Calculated properties

With HSE06, we obtain for AgSn2Sb (space group R-3m) a computed bandgap of 0.00 eV.

Calculations on the (001) surface of CaTiF6 (space group Fm-3m) (16.5 Å film) with PBEsol yield a computed bandgap of 4.72 eV.

Calculations on VSn₂PtS₇Te (space group Cm) with PBEsol+SOC yield a computed bandgap of 0.00 eV.

Calculations on GeSe₂ (space group P4₁2₁2) with LAK yield a computed bandgap of 1.73 eV. Experimentally, GeSe2 (P21/c) has a band gap of 2.74 eV (at an unstated temperature).

Calculations on the (010) surface of MgCu2In2S5 (space group Cm) (7.9 Å film) with HSE06 yield a computed bandgap of 1.72 eV.

With HSEsol, we obtain for the (001) surface of RbO4I (space group I41/a) (6.5 Å film) a computed bandgap of 4.88 eV.

Calculations on a (001)-oriented AgCuO₂ surface (space group P2₁/c) (t_film = 4.8 Å) with PBEsol yield a computed bandgap of 0.00 eV.

With HSE06, we obtain for a (0001) film of Fe2Al (about 10 Å thick ({111} on the underlying cubic axes), with Mn for the outermost Fe) a computed bandgap of 0.00 eV.

Calculations on a (010)-oriented SrHOBr surface (space group C2/m) (t_film = 4.2 Å) with HISS yield a computed bandgap of 6.20 eV.

With PBEsol, we obtain for a (001) film of TiPSe (about 12 Å thick (on the ordered crystal's own axes), with Te for the outermost Se) a computed bandgap of 0.00 eV.

Calculations on a (010)-oriented σ-Ni₂P₂O₇ surface (t_film = 14.7 Å) with PBEsol+DMFT (remark: not the ground state) yield a computed bandgap of 5.80 eV.

Calculations on Ti₂CoIn (space group P-1) with HSE03 yield a computed bandgap of 0.00 eV.